DFT results

- TbCuSb2 [P4/nmm], (100) surface, 4.3 Å film: r2SCAN (remark: doubtful: the cell isn't fully relaxed) WF 4.4 eV
- Hf3TiS4Se4 [#8], nanosheet, 1-layer-thick film: HSE03 conduction band minimum below the vacuum level 5.2 eV
- AgGaTe2 [#122]: MACE-MPA-0 (machine-learned potential) C44 20.69 GPa, isotropic Poisson ratio (VRH) 0.328, aggregate compressional wave velocity V_P 3.152 km s⁻¹, v_t (polycrystal) 1.595 km s⁻¹, Debye temperature from elastic wave velocities 168.1 K; vs measured: longitudinal speed of sound = 2.99 km/s, Debye temperature = 212 K (chalcopyrite)
- B2 FeAl, Ir_Fe, 1 out of 16: SevenNet-0 (machine-learned potential) substitution energy -1.3 eV